Compound; Symmetry; System; Theory; Remark; Atomic volume [Å³ per atom]; expt.
MgRh6P4; P-6m2; +1% biaxial strain in the (0001) plane; PET-MAD-S 1.6 (machine-learned potential); -; 13.9; unstrained MgRh6P4 (P-6m2): volume = 13.69 Å³/atom (diffraction)
BaCaMn2O6; P-6m2; -; DFT (PBE); not the ground state; 13.2; -